Computed values

Crystal	Space group	Case	lab value	Theory	Remark	Result
tetragonal HfFe4Ge2	P42/mnm, no. 136	neutral vacant Ge site (VGe), 28 atoms per supercell, pure elements as reference	-	r2SCAN+rVV10	doubtful: it includes the strain energy of another functional's geometry	ΔEf 2.28 eV
monoclinic Sc2NO	C2/c, no. 15	-	-	LDA	-	computed band gap 0.00 eV
tetragonal HfZrN2O	I4mm, no. 107	neutral vacant Zr site (VZr), 25 atoms per supercell, pure elements as reference	-	MACE-MPA-0 (machine-learned potential)	-	ΔEf 9.53 eV
monoclinic Ba2CaMoO6	C2/m, no. 12	(010) surface, film thickness 11.7 Å	-	HSE12s+SOC	doubtful: it includes the strain energy of another functional's geometry	surface energy σ 0.95 J m⁻²
Fe2Pd5	C2/c	(001) surface, 3.5 Å film	-	HSE	doubtful: the cells may be in different spin or electronic states, so their differences needn't come from the stated change	near-EF spin polarization 19.20 %
TaPd2	Immm	Sb substituting for Pd, 1 in 18	-	GGA-PBEsol	-	energy of substitution 0.73 eV
Ti2WMoC4	R3m	(11-20) surface, 7.6 Å film	-	HSEsol	-	work function 3.99 eV
NaAcPo2	R-3m	(11-20) surface, 9.6 Å film	-	GGA-PBEsol	-	electron affinity 3.04 eV
orthorhombic Sc2S3	Fddd, no. 70	substitutional Ti on the Sc site (TiSc) (site 1 of 2), 1 of 16 replaced	undoped Sc2S3 (Fddd): band gap = 2.53 eV (powder, diffuse reflection spectroscopy)	HSE	doubtful	computed largest eigenvalue gap in the neighborhood of the Fermi level 1.382 eV
BaSrMg12Zn8	P-6m2	-	-	HSEsol	-	formation energy referenced to the P-6m2 phases of BaMg6Zn4 and SrMg6Zn4 -0.477 meV atom⁻¹
Ti3Rh2Pt2	C2/m	(001) surface, 12.6 Å film	-	BLYP	-	work function 4.13 eV
tetragonal Nb2Ru2Au	P4/mbm, no. 127	-	-	r2SCAN+rVV10	-	average DOS within approximately ±0.4 eV of the Fermi level 0.603 states/eV per atom
MgLa4Zn	P4/mmm	neutral Zn vacancy, 24-atom cell	-	r²SCAN	-	average displacement of first-nearest-neighbor atoms away from the defect site -0.033 Å; largest displacement magnitude among host-lattice atoms 0.102 Å
trigonal RbPbTlBr6	P312, no. 149	-	-	r²SCAN	-	formation energy from the elements -1.19 eV per atom
trigonal ordered SnS1.6Se0.4	P-3m1, no. 164	neutral Se on the S site (SeS) (site 1 of 4), 45 atoms per supercell, pure elements as reference	-	r2SCAN+D3(BJ)	-	ΔEf 0.25 eV
tetragonal RuIr5Ga4	P4/mmm, no. 123	-	-	SevenNet-l3i5 (machine-learned potential)	-	elastic constant C44 48.17 GPa; Voigt-Reuss-Hill Poisson ratio ν_VRH 0.407; longitudinal wave speed cL in a polycrystal 4.572 km s⁻¹; polycrystalline shear wave velocity 1.814 km s⁻¹; Debye temperature (elastic) 251.1 K